| compound | space group | case | method | remark | result | observed |
|---|---|---|---|---|---|---|
| Al₃As₂P | Imm2 | neutral vacancy on the aluminum sublattice (VAl) (next to 3 As and 1 P), cell size N_atoms = 54 | GGA-PBEsol | doubtful: the moment doesn't fit the electron count, so bands are partly filled on this k-mesh | computed widest gap near the Fermi level 0.962 eV; computed gap between filled and empty levels 0.000 eV | - |
| AsGaIn₂P₂ | P3m1 | neutral vacancy on the gallium sublattice (VGa), cell size N_atoms = 24 | GGA-PBEsol | - | computed widest gap near the Fermi level 0.546 eV; computed gap between filled and empty levels 0.000 eV | - |
| BaAg2SnSe4 | I222 | - | B3LYP | doubtful | computed widest gap near the Fermi level 1.475 eV | band gap 1.42 eV (orthorhombic) |
| Sc2Ti2O7 | C2/m | - | GGA-PBEsol | - | computed widest gap near the Fermi level 3.660 eV; computed gap between filled and empty levels 3.660 eV | - |
| HfSSe | P3̄m1 | iodine substituting for sulfur (IS), site fraction 1/8 | HSE06 hybrid DFT | - | computed widest gap near the Fermi level 1.055 eV; computed gap between filled and empty levels 0.000 eV | - |
| half-Heusler PtSnZr | - | lead substituting for tin (PbSn), site fraction 1/16 | GGA-PBEsol | - | computed widest gap near the Fermi level 0.972 eV; computed gap between filled and empty levels 0.972 eV | - |
| zinc-blende BP | F-43m | neutral B-on-P antisite, 54-atom cell | PBEsol+D3(BJ) | - | computed widest gap near the Fermi level 0.941 eV; computed gap between filled and empty levels 0.000 eV | undoped BP (F-43m): band gap 2.0 eV (298 K) |
| Mg2VBr6 | P-31m | Zn substituting for Mg, 1 in 6 | GGA-PBEsol | - | computed widest gap near the Fermi level 0.722 eV; computed gap between filled and empty levels 0.722 eV | - |
| BiGeSbTe₄ | R3m | - | DFT-LDA | - | computed widest gap near the Fermi level 0.264 eV; computed gap between filled and empty levels 0.264 eV | BiGeSbTe4 (trigonal, R-3m): band gap 0.2 eV |
| Pb₂S₃Sn | P3̄m1 | bismuth substituting for lead (BiPb), site fraction 1/8 | PW91 | - | computed widest gap near the Fermi level 0.297 eV; computed gap between filled and empty levels 0.000 eV | - |
| aluminium arsenide | - | neutral arsenic on the aluminum site (AsAl), cell size N_atoms = 32 | HSE06@PBE | - | computed widest gap near the Fermi level 0.861 eV; computed gap between filled and empty levels 0.861 eV | undoped AlAs (zincblende, F-43m): band gap 2.15 eV (300 K, indirect) |
| CdHgSTe | R3m | - | mBJ | - | computed widest gap near the Fermi level 0.210 eV; computed gap between filled and empty levels 0.210 eV | - |
| monoclinic zirconium oxide | - | - | r2SCAN0 | - | computed widest gap near the Fermi level 6.335 eV; computed gap between filled and empty levels 6.335 eV | band gap 5.5 eV |
| AsPSiZn | Cc | germanium substituting for silicon (GeSi), site fraction 1/8 | DFT-LDA | - | computed widest gap near the Fermi level 1.066 eV; computed gap between filled and empty levels 1.066 eV | - |
| AlGa₃In₂N₆ | P3m1 | neutral vacancy on the nitrogen sublattice (VN) (site 3 of 6), cell size N_atoms = 48 | HSE06 hybrid DFT | doubtful | computed widest gap near the Fermi level 1.284 eV; net spin moment of the cell 0.500 μB; largest spin moment on one atom 0.021 μB | - |
| InO₃Sc | P6₃/mmc | neutral vacancy on the oxygen sublattice (VO) (4-fold site), cell size N_atoms = 30 | GGA-PBE | - | computed widest gap near the Fermi level 1.208 eV; computed gap between filled and empty levels 0.697 eV | - |